ordered CdS0.6Te0.4 (space group #8) / HSE06 / calculated width of the largest electronic gap close to EF: 1.307 eV / calculated E_LUMO − E_HOMO: 1.307 eV [expt.: CdS0.6Te0.4 (alloy): optical gap = 1.54 eV (film, direct allowed transition, Tauc plot)]
ZnS (space group #156) / MS0 / calculated width of the largest electronic gap close to EF: 2.790 eV / calculated E_LUMO − E_HOMO: 2.790 eV [expt.: ZnS (β, F-43m): band gap = 3.6 eV (0 K)]
ordered Hf0.75Zr0.25O2 (space group #6) / DD-PBE0 / calculated width of the largest electronic gap close to EF: 4.956 eV / calculated E_LUMO − E_HOMO: 4.956 eV
K2TlAsCl6 (space group #146), neutral Tl_K (site 1 of 2), calculated in a cell of 30 atoms / GW (G0W0 from PBEsol) / calculated width of the largest electronic gap close to EF: 3.469 eV / calculated E_LUMO − E_HOMO: 3.469 eV
SnGeSi2O8 (space group #3), neutral Va_O (site 1 of 4), calculated in a cell of 24 atoms / PBEsol+D3 / calculated width of the largest electronic gap close to EF: 2.390 eV / calculated E_LUMO − E_HOMO: 2.390 eV
In5Al2As7 (space group #1), Hg_Al (site 2 of 2), 1 in every 4 substituted / HSE06 / calculated width of the largest electronic gap close to EF: 0.630 eV / calculated E_LUMO − E_HOMO: 0.000 eV
SnSb2Te4 (space group #166), Mo_Sn, 1 in every 4 substituted / HSE06 (remark: doubtful: the moment doesn't fit the electron count, so bands are partly filled on this k-mesh) / calculated width of the largest electronic gap close to EF: 0.432 eV / calculated E_LUMO − E_HOMO: 0.000 eV / total spin magnetic moment of the cell: 3.234 μ_B / largest local spin magnetic moment μ_spin: 2.428 μ_B
K2Li3I5 (space group C2/m) / PBEsol+D3(BJ) / calculated width of the largest electronic gap close to EF: 3.785 eV / calculated E_LUMO − E_HOMO: 3.785 eV
Rb2Cd5As4 (space group Cmcm), neutral As vacancy (site 2 of 2), 44-atom cell / HSE06 / calculated width of the largest electronic gap close to EF: 0.421 eV / calculated E_LUMO − E_HOMO: 0.000 eV
SiO2 (space group P6322), Pb substituting for Si, 1 in 12 / r2SCAN+rVV10 (remark: doubtful: the cell isn't fully relaxed) / calculated width of the largest electronic gap close to EF: 3.379 eV / calculated E_LUMO − E_HOMO: 2.881 eV [expt.: SiO2 (P3221): optical gap = 8.5 eV (the onset of absorption, not the exciton's peak, at 80 K, by optical absorption, on a single crystal)]
Mg2GeSi2O8 (space group #12), neutral Va_Mg, calculated in a cell of 26 atoms / TPSS (remark: doubtful) / calculated width of the largest electronic gap close to EF: 2.680 eV
ordered Hg0.25Zn0.75Te (space group #31), Bi_Hg, 1 in every 4 substituted / HSE06 / calculated width of the largest electronic gap close to EF: 1.463 eV / calculated E_LUMO − E_HOMO: 0.000 eV
Ga3B2As5 (space group #44), neutral Li_i, calculated in a cell of 70 atoms / rMS-RPBEl / calculated width of the largest electronic gap close to EF: 0.789 eV / calculated E_LUMO − E_HOMO: 0.000 eV
fergusonite YNbO4 (space group C2/c), Ca substituting for Nb, 1 in 8 / HSE06 / calculated width of the largest electronic gap close to EF: 2.752 eV / calculated E_LUMO − E_HOMO: 0.153 eV / total spin magnetic moment of the cell: 3 μ_B / largest local spin magnetic moment μ_spin: 0.761 μ_B [expt.: undoped YNbO4 (C2/c): optical gap = 4.3 eV (luminescence excitation spectrum)]
cubic CaSiO3 perovskite, Ba_Ca, 1 in every 8 substituted / rMS-RPBEl / calculated width of the largest electronic gap close to EF: 4.163 eV / calculated E_LUMO − E_HOMO: 4.163 eV
SrTl2SnCl6 (space group #146) / HSE06 / calculated width of the largest electronic gap close to EF: 4.259 eV / calculated E_LUMO − E_HOMO: 4.259 eV
Cd2SnO4 (space group #55), Ru_Cd, 1 in every 8 substituted / HSE06 / calculated width of the largest electronic gap close to EF: 1.866 eV / calculated E_LUMO − E_HOMO: 0.000 eV
M-YTaO4 / DD-r2SCANH / calculated width of the largest electronic gap close to EF: 6.657 eV / calculated E_LUMO − E_HOMO: 6.657 eV [expt.: band gap = 5.0 eV (transmittance)]
chalcopyrite CuAlSe2, In_Cu, 1 in every 10 substituted / HSE06 / calculated width of the largest electronic gap close to EF: 1.180 eV / calculated E_LUMO − E_HOMO: 1.180 eV [expt.: undoped CuAlSe2 (I-42d): band gap = 2.74 eV (single crystal, 77 K, photoreflectance A exciton)]
wurtzite CdS, Ti_Cd, doped with 12.5% titanium / WC / calculated width of the largest electronic gap close to EF: 1.500 eV / calculated E_LUMO − E_HOMO: 0.000 eV [expt.: undoped CdS (hexagonal, P63mc): band gap = 2.42 eV]
InAl4Te7 (space group #31) / PBEsol / calculated width of the largest electronic gap close to EF: 1.264 eV / calculated E_LUMO − E_HOMO: 0.000 eV
CrSbSe3 (space group #62), Ti_Cr, 1 in every 8 substituted / HSE06 (remark: doubtful) / calculated width of the largest electronic gap close to EF: 1.120 eV [expt.: undoped CrSbSe3 (Pnma): band gap = 0.7 eV (polycrystal, resistivity against temperature)]
Pt2AgSe4 (space group #10), neutral Pt_Ag, calculated in a cell of 28 atoms / TASK / calculated width of the largest electronic gap close to EF: 0.254 eV / calculated E_LUMO − E_HOMO: 0.000 eV
ordered GaSe0.75S0.25 (space group #12), neutral Se_Ga (site 4 of 4), calculated in a cell of 32 atoms / HSE06+D3(BJ) (remark: doubtful) / calculated width of the largest electronic gap close to EF: 0.878 eV